Computed values

PbTe (lead telluride) in #225 (under 4 GPa) was studied in GGA-PBEsol, where its volume equals 31.0 Å³/atom. Experimentally, PbTe (Fm-3m) at ambient pressure has a volume of 33.60 Å³/atom (diffraction). Within PET-OMat-S (machine-learned potential), TiVO4 in #119 is found to have a volume of 11.6 Å³/atom. Within r²SCAN, cubic perovskite RbMgF3 in Pm-3m is found to have a volume of 13.4 Å³/atom. rhombohedral potassium niobate was studied in GGA-PBEsol, where its volume equals 12.8 Å³/atom. In experiments on KNbO3 (P4mm), the volume is 12.98 Å³/atom (diffraction). InGa2SbAs2 in #156 was studied in r²SCAN, where its volume equals 26.7 Å³/atom. Within optB88-vdW, InAlO3 in #74 is found to have a volume of 10.2 Å³/atom. LiNiOS in #160 (under 16 GPa) was studied in MACE-MPA-0 (machine-learned potential), where its volume equals 10.1 Å³/atom. stannite CuZn2InSe4 (under 2 GPa) was studied in LDA, where its volume equals 22.1 Å³/atom. HgSiN2 in #156 (biaxially strained by -1.2% in the (11-20) plane) was studied in GGA-PBE, where its volume equals 12.5 Å³/atom. Mn2STe in Pm (+0.75% uniaxial strain along [100]) was studied in PET-OMat-S (machine-learned potential) (remark: doubtful: it relaxed to a cell whose proportions differ from the given one's by over 8%), where its volume equals 26.4 Å³/atom. RbAu3Se2 in #164 (uniaxial [0001] strain of -0.75%) was studied in MACE-MPA-0 (machine-learned potential), where its volume equals 31.6 Å³/atom. In experiments on unstrained RbAu3Se2 (P-3m1), the volume is 28.17 Å³/atom (diffraction). CrMoO6 in #123 was studied in GGA-PBEsol, where its volume equals 12.6 Å³/atom. Within GGA-PBE, hexagonal BaVSe3 in P63/mmc (+3% biaxial strain in the (0001) plane) is found to have a volume of 26.7 Å³/atom. Experiment gives unstrained BaVSe3 (P63/mmc) a volume of 24.87 Å³/atom (diffraction). orthorhombic tridymite (silica) in #20 (uniaxial [010] strain of -3%) was studied in GGA-PBE, where its volume equals 15.6 Å³/atom. As measured, unstrained SiO2 (C2221) has a volume of 15.08 Å³/atom (diffraction). Within GGA-PBEsol, InAlN2 in #156 (uniaxial [0001] strain of +1.5%) is found to have a volume of 13.0 Å³/atom. D019 yttrium trialuminide (biaxially strained by -3.6% in the (0001) plane) was studied in GGA-PBEsol, where its volume equals 18.4 Å³/atom.